First-principles data

Calculations on chalcopyrite CuGaS2 [I-42d] with r2SCAN+rVV10 yield a lattice constant a of 5.298 Å and a lattice constant c of 10.475 Å. Experiment gives it a = 5.36, c = 10.49 Å (chalcopyrite, 298 K).

With DFT-PBEsol, we obtain for chalcopyrite zinc tin arsenide a lattice constant a of 5.841 Å and a lattice constant c of 11.743 Å. Experimentally, it has a = 5.851, c = 11.704 Å (chalcopyrite, 298 K).

With vdW-DF2, we obtain for chalcopyrite CuAlS2 [I-42d] a lattice constant a of 5.486 Å and a lattice constant c of 10.706 Å. Experimentally, it has a = 5.32, c = 10.43 Å (chalcopyrite, 298 K).

With DFT-PBEsol, we obtain for gamma-InSe [R3m] a lattice constant a of 4.009 Å and a lattice constant c of 25.294 Å. In the lab, it shows a = 4.002, c = 24.961 Å (gamma polytype, rhombohedral, X-ray diffraction).

With optB88-vdW, we obtain for BaMn2P2 [I4/mmm] a lattice constant a of 3.941 Å and a lattice constant c of 12.818 Å. Experiment gives it a = 4.038, c = 13.065 Å (ThCr2Si2-type tetragonal, 300 K, powder XRD).

With DFT-PBEsol, we obtain for BSb [F-43m] a lattice constant a of 5.221 Å.

With HSE06+D3, we obtain for columbite-type calcium metaniobate a lattice constant a of 14.882 Å, a lattice constant b of 5.693 Å and a lattice constant c of 5.172 Å. In the lab, it shows a = 14.94, b = 5.73, c = 5.22 Å (single crystal, single-crystal X-ray photographs, on the paper's own axes).

With RPBE, we obtain for orthorhombic BaZn2As2 a lattice constant a of 10.280 Å, a lattice constant b of 4.333 Å and a lattice constant c of 11.086 Å. Experimentally, it has a = 10.01, b = 4.246, c = 10.91 Å (diffraction, on the paper's own axes).

With OFR2, we obtain for CdCl2-type NiI2 [R-3m] a lattice constant a of 3.894 Å and a lattice constant c of 19.993 Å. In experiments on it, a = 3.91, c = 19.67 Å (C19).

With B3LYP, we obtain for FeSi-type chromium monosilicide a lattice constant a of 4.703 Å. When it is measured, a = 4.629 Å (B20 (FeSi type), X-ray diffraction).

With optB88-vdW, we obtain for rock-salt europium selenide [No. 225] a lattice constant a of 6.085 Å. Experiment gives it a = 6.17 Å (rock-salt).

With DFT-PBE, we obtain for CsCl-type LuIr a lattice constant a of 3.364 Å. As measured, it has a = 3.33 Å (CsCl type).